Simulation summary

Compound; Symmetry; System; Functional; Remark; Result; measured
tetragonal InLiO; P4/mmm; +4.5% biaxial strain in the (110) plane; rSCAN; -; "density of states within about 0.2 eV of the Fermi level 0.142 states/eV per atom; energy relative to the unstrained cell 21.61 meV/atom; mean in-plane stress, positive in tension 5.832 GPa"; -
CdGa2PbO6; R-3; at 3 GPa; DFT-r2SCAN; doubtful; hole mass (harmonic mean over directions) 2.118 m_e; -
tetragonal Ba3O2Se; I4/mmm; -; DFT-PBEsol; -; volume 27 Å³ per atom; -
MnP-type NiSi; -; -1% biaxial strain in the (001) plane; DFT-PBE; -; "longest distance from Si to its first shell of neighbours 2.650 Å; strain normal to the (001) plane 1.035 %"; -
cubic Mg4ZrN4; P-43m; +1% biaxial strain in the (001) plane; DFT-PBE; without LO-TO splitting; top optical phonon 634 cm⁻¹; -
Al; -; -; DFT (LDA); -; volume 16 Å³ per atom; volume 16.60 Å³/atom (diffraction)
NiFe; P4/nmm; +2% biaxial strain in the (110) plane; DFT-PBE; -; volume 11 Å³ per atom; unstrained NiFe (P4/mmm): volume 11.49 Å³/atom (diffraction)
monoclinic H2CdGeO4; Pm; -; HSE06@PBE; -; theoretical band gap 3.0 eV; -